Calculated properties

- Mg₃MnO₄ in Pmmm, #47: PBEsol longest Mn bond length in the first coordination shell 2.181 angstrom
- Pb₂CuO₂Cl₂ in I4/mmm, #139: rev-vdW-DF2 volume per atom 18.2 Å³/atom
- Fe4Ni2GaGe in P-4m2: MACE-MPA-0 (machine-learned potential) arithmetic mean of the Voigt and Reuss shear moduli 44.21 GPa, VRH Young's modulus 122.2 GPa, stiffness matrix element C11 279.3 GPa, stiffness matrix element C12 74.46 GPa, stiffness matrix element C13 168.3 GPa, stiffness matrix element C33 174.1 GPa
- inverse Heusler Fe2CoSi in F-43m, +1% biaxial strain in the (001) plane: HSE06 theoretical Eg 0.00 eV
- MgAl₂SnO₆ in P-3m1, #164: SCAN+rVV10 theoretical minimum direct band gap 0.415 eV
- Ir₂Co₇Ni in P3m1, #156, at 20 GPa: PBEsol volume per atom 10.6 Å³/atom
- C4H3BrN2 in P21/c: MS-B86bl directionally averaged hole effective mass (harmonic mean) 2.059 m0
- K₂CdSnBr₆ in R3, #146: AM05 θD from elastic constants 135.4 K
- Ti₃Ni₂Zn in P4/mmm, #123: PET-OMat-S (machine-learned potential) stiffness matrix element C44 54.62 GPa, Poisson's ratio (Voigt–Reuss–Hill average) 0.374, vL (polycrystal) 5.420 km/s, polycrystalline transverse sound velocity 2.430 km/s, θD from elastic constants 336.7 K
- LaScAg₂Cd₂P₄ in P3m1, #156: PBEsol volume per atom 20.2 Å³/atom
- Pb₂ZnF₆ in I4/mmm, #139: r2SCAN median optical excitation energy 8.538 eV
- Ba2EuSb2 in P-3m1: HSE06 largest local magnetic moment (spin contribution) 6.750 μ_B
- InSb in Cmcm, #63, -1% isotropic strain within the (100) plane: r2SCAN density of states N(E) averaged over approximately EF ± 0.4 eV 0.374 states/eV per atom, energy relative to the unstrained structure 1.562 meV per atom, avg. in-plane stress (+ = tension) -0.990 GPa
- TiMn₄Al in F-43m, #216, -1.5% isotropic strain within the (111) plane: vdW-DF-cx density of states N(E) averaged over approximately EF ± 0.2 eV 1.276 states/eV per atom, energy relative to the unstrained structure 6.229 meV per atom, avg. in-plane stress (+ = tension) -5.603 GPa
- ScPt₅Pb₂ in I4/mmm, #139: r2SCAN volume per atom 20.7 Å³/atom
- Ti3MoN4 in R-3m, +3% biaxial strain in the (0001) plane: PBEsol volume per atom 9.7 Å³/atom
- La₂Zr₂O₇ in C2/m, #12, -1.5% isotropic strain within the (001) plane: r2SCAN electron effective mass m* 0.54 m0
- DyCo3B2 in P6/mmm: PBEsol+U DOS spin polarization near EF 1.73 %, largest local magnetic moment (spin contribution) 4.999 μ_B
- MnCu₂TeO₆ in R3, #146: mBEEF total magnetic moment per atom 0.30 Bohr magnetons per atom
- TaRuNi₄ in F-43m, #216: PBEsol+SOC density of states N(E) averaged over approximately EF ± 0.2 eV 1.122 states/eV per atom, largest local magnetic moment (spin contribution) 0.313 μ_B, largest single-atom μ_orb (magnitude) 0.012 μ_B
- CuAuInSn₂ in P3m1, #156: PBEsol volume per atom 22.0 Å³/atom
- α-Sn in Fd-3m, #227: GFN1-xTB (tight binding) empirically estimated Vickers hardness 2.578 GPa, vL (polycrystal) 3.775 km/s, polycrystalline transverse sound velocity 1.727 km/s, θD from elastic constants 178.1 K [measured: Debye temperature = 210 K (gray); Sn (I41/amd): longitudinal speed of sound = 3380 m/s (293 K), transverse speed of sound = 1.67 km/s (polycrystal, 295 K); Sn (phase not stated): microindentation hardness = 7.1 kgf/mm² (projected-area hardness from both Knoop diagonals, 0.98 N load, high-purity metal, Knoop indenter)]
- Cu₃In₂Ag in Amm2, #38: vdW-DF-C09 theoretical Eg 0.00 eV
- GdBi2O4Cl in P4/mmm, -3% biaxial strain in the (001) plane, other dimensions held: HSE06 total magnetic moment per atom 0.88 Bohr magnetons per atom
- CdHg₃MgSe₅ in Imm2, #44, at 4.5 GPa: PBEsol theoretical Eg 0.00 eV
- Ru2CoSi in F-43m: optB88-vdW density of states N(E) averaged over approximately EF ± 0.2 eV 1.444 states/eV per atom, Fermi velocity averaged over the Fermi surface 1.975 10⁵ m/s, DOS spin polarization near EF -18.42 %, largest local magnetic moment (spin contribution) 1.299 μ_B
- TaMo in Pm-3m, on the lattice of MoW: HSE06 (remark: without LO-TO splitting) highest optical phonon frequency at Γ 253 cm^-1
- stannite-type Cu₂HgGeS₄, uniaxial strain ε = +2% along [100]: r²SCAN+D3(BJ)+SOC theoretical minimum direct band gap 0.306 eV [measured: unstrained Cu2HgGeS4 (high-temperature orthorhombic, Pmn21): band gap = 1.6 eV]
- RuAgF₆ in R-3, #148, uniaxial strain ε = +2.4% along [0001]: HSE06 largest local magnetic moment (spin contribution) 2.270 μ_B, σ_uniaxial (tensile > 0) 0.244 GPa
- KMgIrCl₆ in P312, #149: PET-MAD-S 1.6 (machine-learned potential) E_form -1.56 eV per atom
- LaCoO3 in R-3c, -0.5% biaxial strain in the (0001) plane: PBEsol density of states N(E) averaged over approximately EF ± 0.2 eV 0.504 states/eV per atom, energy relative to the unstrained structure 0.692 meV per atom, avg. in-plane stress (+ = tension) -1.712 GPa
- PdTe₂Br₆ in P-1, #2: rVV10 directionally averaged hole effective mass (harmonic mean) 1.481 m0, arithmetic mean of the Voigt and Reuss shear moduli 5.13 GPa, VRH Young's modulus 13.83 GPa, Poisson's ratio (Voigt–Reuss–Hill average) 0.348